| compound | space group | case | theory | result | measured |
|---|---|---|---|---|---|
| Y2HfTaZn12 | P-6m2 | - | MACE-MPA-0 (machine-learned potential) | atomic volume 16.8 Å3/atom | - |
| Zn4Pd6SnPb | C2/m | - | HSE06 | theoretical Eg 0.00 eV | - |
| VPd5Si | P4/mmm | lattice fixed to that of TiPd5Si | LDA (VWN) | near-Fermi-level density of states (DOS, window half-width ≈ 0.2 eV) 0.801 states/eV per atom; spin polarization near the Fermi level 86.24 %; highest spin moment of any atom 1.371 μB | - |
| La2NiO4 | I4/mmm | biaxially strained by +2% in the (001) plane | r2SCAN | atomic volume 13.8 Å3/atom | unstrained La2NiO4 (I4/mmm): volume 13.52 Å³/atom (diffraction) |
| BaSrTe2O8 | P-3m1 | - | r2SCAN | elastic modulus C33 68.72 GPa; elastic modulus C44 12.63 GPa; Poisson's ratio (Hill) 0.381; polycrystalline longitudinal elastic wave velocity vl 3.918 km s⁻¹; speed of sound (shear waves, polycrystal) 1.720 km s⁻¹; Debye temperature from elastic constants 211.0 K | - |
| Fe4CoSb4 | I4/m | - | SOGGA | near-Fermi-level density of states (DOS, window half-width ≈ 0.2 eV) 0.909 states/eV per atom; spin polarization near the Fermi level -43.67 %; highest spin moment of any atom 2.334 μB | - |
| Sc2InTe | P63/mmc | - | SG4 | atomic volume 24.5 Å3/atom | - |
| Hg2Ge2As3P | C2 | - | MACE-MPA-0 (machine-learned potential) | atomic volume 25.4 Å3/atom | - |
| Ba3Ge4 | Cmmm | - | PBEsol | atomic volume 30.4 Å3/atom | volume 31.12 Å³/atom (diffraction) |
| CoPt4Ni3 | I4/mmm | - | TPSS | magnetic moment 0.69 μB per atom | - |
| AlBPSb | Pm | - | PET-OMAD-S (machine-learned potential) | atomic volume 18.8 Å3/atom | - |
| Ag4Al3GaTe8 | Cm | - | r2SCAN | atomic volume 31.0 Å3/atom | - |
| PbSi3C2Ge2 | P-4m2 | lattice fixed to that of SnSi3C2Ge2 | GFN1-xTB (tight binding) | near-Fermi-level density of states (DOS, window half-width ≈ 0.2 eV) 0.210 states/eV per atom | - |
| H2HgF4 | C2/m | - | rev-vdW-DF2 | theoretical Eg 2.64 eV | - |
| CuY2PSe2 | I-4m2 | - | r2SCAN | density 4.230 g/cc; nearest-neighbor distance averaged over all atoms 2.601 Å; lattice constant a 4.385 Å; unit-cell parameter c 17.57 Å; average distance from the Y site to its 4 nearest neighbors 2.720 Å | - |
| NaCu2VSe4 | P-42m | - | HSE06 | formation energy from the elements -0.75 eV per atom | - |